tetragonal zircon BiVO4 in I41/amd / GGA-PBE / static ε_r 49.0; vs experiment: BiVO4 (C2/c): static permittivity 68 (polycrystal, microwave measurement at 5 GHz)
InGaO3 in R32 / GGA-PBE / static ε_r 15.8
ordered Al1.5Ga0.5S3 in R3, +1.5% uniaxial strain parallel to [0001] / GGA-PBE / static ε_r 19.2
Sr2HfGeO6 in Fm-3m / GGA-PBEsol / static ε_r 30.6
B2 KI / GGA-PBE / static ε_r 11.3; vs experiment: KI (Fm-3m): static permittivity 5.1
ordered Sn0.125Si0.875C in Pm, under +2.25% shear between [010] and [001] / GGA-PBE / static ε_r 11.1
LuCl3 in P63/m / GGA-PBEsol / static ε_r 8.7
Sr2GaTaO6 in I4/m, -1% biaxial strain in the (001) plane / GGA-PBE / static ε_r 28.7; vs experiment: unstrained Sr2GaTaO6 (complex perovskite): static permittivity 27 (at microwave frequency)
BaF2 in Pnma, with the lattice vectors of PbF2 / GGA-PBEsol / static ε_r 8.7; vs experiment: unstrained BaF2 (cubic, Fm-3m): static permittivity 7.33 (at 2 MHz)
Li2SrSnS4 in I-42m, -1.2% uniaxial strain parallel to [100] / GGA-PBEsol / static ε_r 10.6
cubic perovskite KZnF3, -2.4% uniaxial strain parallel to [001] / r2SCAN meta-GGA / static ε_r 8.3; vs experiment: unstrained KZnF3 (Pm-3m): static permittivity 8.85
rock-salt MgO / PBE+D3(BJ) / static ε_r 9.8; vs experiment: static permittivity 9.8 (at 10 GHz)
cubic diamond (C), biaxial ε_∥ = +0.5%, (001) plane / GGA-PBE / static ε_r 5.9; vs experiment: unstrained C (diamond, Fd-3m): static permittivity 5.7 (CVD)
hexagonal K2CO3 / GGA-PBE / static ε_r 9.3; vs experiment: K2CO3 (P21/c): static permittivity 5.6 (289 K)
ordered Cd0.25Zn0.75S0.75Se0.25 in R3m, (0001) plane strained biaxially by +3%, remaining dimensions unchanged / GGA-PBEsol (remark: doubtful) / static ε_r 10.7
spinel Ge3N4 / GGA-PBEsol / static ε_r 15.6; vs experiment: Ge3N4 (phase not stated): static permittivity 6.5 (film)
Sr4As2O in I4/mmm, +1.5% uniaxial strain parallel to [110] / GGA-PBEsol (remark: doubtful) / static ε_r 50.9
beta-cristobalite SiO2 in I-42d, (001) plane strained biaxially by +1%, remaining dimensions unchanged / GGA-PBE / static ε_r 3.9; vs experiment: unstrained SiO2 (amorphous): static permittivity 3.9 (298 K)
GaAl2B3N6 in P3m1, under +4.5% shear between [11-20] and [1-100] / r2SCAN meta-GGA / static ε_r 11.1
ordered CdGe0.5Si0.5O3 in R3 / GGA-PBEsol / static ε_r 13.1
ordered In0.5Sc0.5N in P3m1 / GGA-PBEsol / static ε_r 13.1
InGa3Al2P6 in Pm / GGA-PBE / static ε_r 12.3
TiSiC2 in P3m1, with the lattice vectors of ZrSiC2 / GGA-PBEsol (remark: doubtful) / static ε_r 23.7
WN2 in P63/mmc, +2.4% uniaxial strain parallel to [0001] / GGA-PBE / static ε_r 14.4
ordered Hf0.5Zr0.5O2 in P-4m2, (001) plane strained biaxially by -3%, remaining dimensions unchanged / GGA-PBEsol / static ε_r 29.2; vs experiment: Hf0.5Zr0.5O2 (alloy, Pca21): static permittivity 36 (10 nm film, 1 kHz, zero bias, oxygen-rich (10 s ozone dose), ferroelectric, small-signal capacitance)
ZrGeO4 in I-4m2 / GGA-PBE / static ε_r 14.5
zinc-blende BP in F-43m, -0.5% uniaxial strain along [111] / GGA-PBEsol / static ε_r 9.4; vs experiment: unstrained BP (zincblende, F-43m): static permittivity 11 (300 K)
GaSBr in Pmmn, -3.6% uniaxial strain along [010] / PBE+D3(BJ) (remark: doubtful) / static ε_r 17.8
LiAgH2 in Pmn21 / GGA-PBE / static ε_r 9.2
WS2 in P63/mmc, biaxial ε_∥ = +1%, (0001) plane / PBE+D3(BJ) / static ε_r 11.8
Na3Cl2I in P-6m2 / DFT-LDA / static ε_r 6.8
4H-SiC, biaxial ε_∥ = +2%, (11-20) plane / GGA-PBEsol / static ε_r 10.8; vs experiment: unstrained SiC (4H, P63mc): static permittivity 9.7 (300 K)